CsCuO₂ in Cmcm, no. 63, (001) biaxial strain, ε = -0.75% by PBEsol => energy relative to the unstrained cell 0.658 meV/atom, mean in-plane stress, positive in tension -0.510 GPa
TiMoSe4 in P-6m2, +0.75% uniaxial strain along [0001] by GFN1-xTB (tight binding) (remark: doubtful: it relaxed to a cell whose proportions differ from the given one's by over 8%) => volume 20 Å³/atom
NaAgLi₂H₈N₄ in C2, no. 5, +3.6% [001] uniaxial strain by vdW-DF2 => mean electron mass 0.56 m_e
ordered Sc₀.₇₅Ga₀.₂₅N in Pmmm, no. 47 by PET-OMat-S (machine-learned potential) => shear modulus (Hill average) 126.3 GPa, Young's modulus (Hill average) 310.8 GPa, Poisson's ratio (Hill average) 0.230, longitudinal speed of sound in a polycrystal 8.625 km/s, transverse speed of sound in a polycrystal 5.107 km/s, elastic Debye temperature 753.5 K
InYAl₂N₄ in P-42m, no. 111 by HSE06 => theoretical smallest direct gap 3.009 eV
Pb2TiZrO6 in P4/mmm by rSCAN (remark: doubtful) => mean electron mass 0.81 m_e
ordered Ge₀.₂₅Si₀.₇₅ in C2, no. 5, under biaxial strain of -4.5% in the (001) plane, other dimensions fixed by GFN1-xTB (tight binding) => lowest optical phonon at the zone centre (negative if imaginary) 40.53 cm⁻¹
ZrTa₄C₅ in C2/m, no. 12, (001) biaxial strain, ε = -2.4% by PBE => longest distance from Zr to its first shell of neighbours 2.306 Å, strain normal to the (001) plane 1.328 %
PtCu₂ in C2/m, no. 12 by MACE-MPA-0 (machine-learned potential) => energy of formation -0.1 eV/atom
ordered Ba₀.₅Sr₀.₅TiO₃ in Cm, no. 8, (001) biaxial strain, ε = -2% by PBEsol => volume 12 Å³/atom
tantalum(III) nitride (TaN) in P6₃/mmc, no. 194 by PBEsol => density 15.24 g/cm³, mean distance to the nearest neighbour 2.222 Å, lattice constant a 2.892 Å, lattice constant c 5.862 Å, mean distance from the Ta site to its 6 nearest neighbours 2.222 Å; vs experimental value: a = 3.048, c = 4.918 Å (diffraction); TaN (phase not stated): density = 13.8 g/cm³ (given as specific gravity)
ordered YIn₀.₅Ga₀.₅O₃ in P-6m2, no. 187, (0001) biaxial strain, ε = -2% by MACE-MPA-0 (machine-learned potential) => volume 13 Å³/atom
GeV₂Te₄ in I-4m2, no. 119 by PBEsol => volume 25 Å³/atom
Ti3C2Si in P63/mmc, +1.6% biaxial strain in the (0001) plane, other dimensions held by PBE => theoretical band gap 0.0 eV; vs experimental value: unstrained Ti3C2Si (P63/mmc): band gap = 0 eV (a metal, no gap)
ordered Zr₀.₅Ti₀.₅O₂ in Cmmm, no. 65, (001) biaxial strain, ε = +1.2% by LDA => lattice constant a 6.672 Å, lattice constant b 6.734 Å, lattice constant c 3.065 Å, density 4.899 g/cm³, mean distance to the nearest neighbour 1.982 Å, shortest distance from Ti to its first shell of neighbours 1.958 Å; vs experimental value: unstrained Zr0.5Ti0.5O2 (orthorhombic, Pbcn): density = 5.15 g/cm³ (theoretical density from unit cell)
Ge4S2SeTe in Pm by rev-vdW-DF2 => energy of formation -0.2 eV/atom
TaH2 in Fm-3m by LDA => theoretical band gap 0.0 eV
ordered Sn₀.₅Ge₀.₂₅Si₀.₂₅ in Pmm2, no. 25, (100) biaxial strain, ε = -0.75% by r2SCAN => longest distance from Ge to its first shell of neighbours 2.630 Å, strain normal to the (100) plane 0.411 %
Mo₃Al₈ in C2/m, no. 12, -1% [010] uniaxial strain by r2SCAN => longest distance from Mo to its first shell of neighbours 2.995 Å, mean transverse strain 0.300 %
Pd₄Se in P-42₁c, no. 114, (001) biaxial strain, ε = +1% by LDA (VWN) => theoretical band gap 0.0 eV; vs experimental value: unstrained Pd4Se (P-421c): band gap = 0 eV (a metal, no gap)
ordered CdS₀.₅Se₀.₅ in P3m1, no. 156 by PBE+D3(BJ) => energy relative to the Pmc21 order 3.833 meV/atom
ordered ZnSe₀.₇₅Te₀.₂₅ in Cm, no. 8 by HSEsol => theoretical smallest direct gap 1.980 eV
scandium orthoaluminate (ScAlO₃) in R-3, no. 148, ordered, space group R3, 64% unlike pairs by SevenNet-0 (machine-learned potential) => bulk modulus 193 GPa; vs experimental value: ScAlO3 (orthorhombic perovskite, Pnma): bulk modulus = 232 GPa (298 K)
Ru4GeSi in P-6m2 by AM05 => theoretical band gap 0.0 eV